First-principles data

linear response in PBEsol run on BaPtIn2 [Cmcm] finished: λ = 0.34
linear response in PBEsol run on NaZr2Se3 [P-6m2] finished: λ = 0.47
linear response in PBEsol run on RhHg2 [I4/mmm] finished: λ = 0.24
linear response in PBEsol run on La4Th [R-3m] finished: λ = 1.87
linear response in PBEsol run on SrIr2SiP [I4mm] finished: λ = 0.30
linear response in PBEsol run on ZrTa2Mo [Fm-3m] finished: λ = 1.21
linear response in PBEsol run on RaAcPtAu3 [P3m1] finished: λ = 0.42
linear response in PBEsol run on ThRhGe3 [I4mm] finished: λ = 0.34
linear response in PBEsol run on Nb2B [Cmcm] finished: λ = 0.42
linear response in PBEsol run on BaPdH2 [P4/mmm] finished: λ = 0.38
linear response in r2SCAN run on LiMg2Al2B10 [P6/mmm] finished: λ = 0.43
linear response in PBEsol run on BaInGe [P3m1] finished: λ = 0.71
linear response in PBEsol run on Ba2AuTl [Fm-3m] finished: λ = 0.61
linear response in PBEsol run on ThRhSi [P63/mmc] finished: λ = 2.16
linear response in PBEsol run on TlBi2 [Cmmm] finished: λ = 1.10; vs experimental value: TlBi2 (P6/mmm): electron–phonon coupling constant 1.63 (tunnelling, quoted from Dynes)
linear response in PBEsol run on Ti3Al [P63/mmc] finished: λ = 0.20